Calculated properties

Within SCAN+rVV10, rhombohedral antimony telluride (+1.6% uniaxial strain along [1-100], other dimensions held) is found to have a total energy per atom referenced to zero strain of 1.884 meV/atom and an axial stress under uniaxial loading (tensile positive) of 1.187 GPa.
TiVMoTe6 (titanium vanadium molybdenum telluride) in Cm, monoclinic was studied in r2SCAN+rVV10 (remark: doubtful: the cell and its end members may not have kept one structure), where its enthalpy of mixing ΔH_mix from the C2/m end members V2MoTe6 and Ti2MoTe6 equals 6.466 meV/atom.
YRhCoP2 in I-4m2 was studied in DFT (r2SCAN) (remark: not the ground state), where its lowest zone-centre optic mode frequency (negative when imaginary) equals 122.4 cm^-1.
HfZr2S6 (hafnium zirconium sulfide) in C2/m, monoclinic was studied in HSE06+D3(BJ), where its incompressibility equals 46 GPa.
Within hybrid DFT (HSE06), SrPd intermetallic in R-3m, rhombohedral (on the lattice of SrCu) is found to have a near-Fermi-level density of states (DOS, window half-width ≈ 0.2 eV) of 0.596 states/eV per atom and a ⟨v_F⟩ of 3.243 10⁵ m/s.
Within DFT-PBEsol, Ca5S4Se in C2/m is found to have a hole eff. mass (directional harmonic avg.) of 0.495 mₑ, a modulus of rigidity (Hill average) of 40.36 GPa, a Young's modulus E in the Hill approximation of 98.72 GPa, a Poisson's ratio (Voigt–Reuss–Hill average) of 0.223 and a longitudinal sound velocity v_l (polycrystalline) of 6.191 km s⁻¹.
Within optPBE-vdW, SrCdSi (strontium cadmium silicide) in P6_3/mmc, hexagonal (on the lattice of SrAgSi) (remark: without LO-TO splitting) is found to have a maximum zone-center phonon frequency (no LO-TO splitting) of 308 cm^-1.
Within r2SCAN+rVV10, CoAuSn4 intermetallic in P4/mmm, tetragonal is found to have a near-Fermi-level density of states (DOS, window half-width ≈ 0.4 eV) of 0.465 states/eV per atom.
CdMg3STe3 in R3m was studied in r2SCAN+rVV10 (remark: doubtful), where its hole eff. mass (directional harmonic avg.) equals 0.430 mₑ.
ordered ZnS0.75Se0.25 in I4/mmm, tetragonal was studied in r2SCAN+SOC, where its near-Fermi-level density of states (DOS, window half-width ≈ 0.2 eV) equals 0.170 states/eV per atom.
H2MgO2 in Cm, monoclinic was studied in MACE-MPA-0 (machine-learned potential), where its average volume per atom equals 8.1 A^3/atom. In the lab, H2MgO2 (P-3m1) shows a volume of 8.15 Å³/atom (diffraction).
HfZrN (hafnium zirconium nitride) in P3m1, trigonal was studied in PET-OMat-S (machine-learned potential), where its modulus of rigidity (Hill average) equals 76.12 GPa, its Young's modulus E in the Hill approximation equals 195.8 GPa, its C11 equals 300.8 GPa, its C12 equals 77.19 GPa, its C13 equals 76.80 GPa and its C33 equals 307.8 GPa.
ZrHf2CuN (zirconium hafnium copper nitride) in P4/mmm, tetragonal was studied in DFT-PBEsol, where its C33 equals 342.6 GPa, its C44 equals 71.93 GPa, its Poisson's ratio (Voigt–Reuss–Hill average) equals 0.263, its longitudinal sound velocity v_l (polycrystalline) equals 5.242 km s⁻¹, its polycrystalline transverse sound velocity equals 2.973 km s⁻¹ and its Debye temperature from elastic constants equals 387.6 K.
Fe (iron) in Fm-3m, cubic was studied in PET-OMAD-S (machine-learned potential), where its average volume per atom equals 9.9 A^3/atom. As measured, it has a volume of 11.58 Å³/atom (diffraction).
Mg2LuAg intermetallic in F-43m, cubic was studied in DFT (r2SCAN), where its incompressibility equals 59 GPa.
Within HSE06+BSE, ordered Mg0.75Zn0.25O in C2/m, monoclinic (+1.5% biaxial strain in the (100) plane) is found to have an index of refraction at 589 nm (excitons included) of 1.924.